## HfNbAsP (P63mc)
PET-OMat-S (machine-learned potential) results
bulk modulus: 147 GPa

## Ta2WN3 (P-62c)
r²SCAN+SOC results
volume: 11.2 Å³/atom

## CdHgSe2 (Cm)
GGA-PBEsol results
highest zone-centre vibration of the computed cell: 181.3 cm⁻¹
energy of mixing from CdSe and HgSe in the P63mc structure: 3.664 meV/atom

## Ti2Ge (P63/mmc)
PET-OMat-S (machine-learned potential) results
volume: 15.8 Å³/atom

## face-centered cubic Rh
r²SCAN results
lattice constant a: 3.805 Å
density: 12.41 g/cm³
mean distance to the nearest neighbour: 2.690 Å
shortest distance from Rh to another atom: 2.690 Å
lab value: a = 3.803 Å (fcc), density 12420 kg/m³, or 12.42 g/cm³ (fcc)

## LiZnAsO4 (I-4)
AM05 results
calculated band gap: 3.06 eV

## Zr3Sc3Ru2Pt4 (I4/mmm)
GGA-PBEsol results
volume: 17.3 Å³/atom

## Hf2GeSiO8 (Cmm2)
HSE results
volume: 10.4 Å³/atom

## chalcopyrite MgSiN2, at 5 gigapascals
r²SCAN results
volume: 10.3 Å³/atom

## Ca2NbN3 (C2/c)
PET-OMat-S+D3(BJ) (machine-learned potential) results
lowest optical phonon at the zone centre (negative if imaginary): 64.65 cm⁻¹

## Ta5W (P4/mmm)
r²SCAN results
calculated band gap: 0.00 eV

## Pb2Sn2HgSe5 (Cm)
r²SCAN results
mean electron effective mass: 0.23 m_e

## W2MoSiC4 (P3m1)
AM05 results
density of states within about 0.2 eV of the Fermi level: 0.479 states/eV per atom

## V6GaSb (Pm-3)
optB86b-vdW results
remark: doubtful: it includes the strain energy of another functional's geometry
formation energy: -0.18 eV/atom

## C40 CrSi2 (P6222), at 5 GPa
GGA-PBEsol results
calculated smallest direct gap: 0.553 eV
lab value: CrSi2 (P6222) at ambient pressure: smallest direct gap 0.67 eV (optical absorption)

## SrNbNO2 (P4mm)
HSE results
density: 5.372 g/cm³
mean distance to the nearest neighbour: 2.040 Å
lattice constant a: 3.914 Å
lattice constant c: 4.571 Å
mean distance from the Sr site to its 12 nearest neighbours: 2.964 Å

## Ti2PdAg (Fm-3m)
LDA results
remark: doubtful
volume: 15.5 Å³/atom

## delafossite AgAlO2 (R-3m), +4.5% shear, axes [0001] and [11-20]
r²SCAN results
mean distance to the nearest neighbour: 1.965 Å
shortest distance from Al to its first shell of neighbours: 1.916 Å
longest distance from Al to its first shell of neighbours: 1.919 Å

## ScZrRuPt (F-43m)
HSE results
volume: 17.4 Å³/atom

## Ba3MgO (Pm-3m)
SOGGA results
formation energy: -1.05 eV/atom

## Ba2ScBiO6 (R-3)
r²SCAN results
remark: doubtful; without LO-TO splitting
highest zone-center phonon frequency: 714 cm-1

## Zn3CdO4 (Pmmm)
MACE-MPA-0 (machine-learned potential) results
volume: 11.1 Å³/atom

## AgCuBi (I4mm)
GGA-PBEsol results
volume: 19.3 Å³/atom

## TiNbRu4Al2 (P4/mmm)
GGA-PBEsol results
bulk modulus: 238 GPa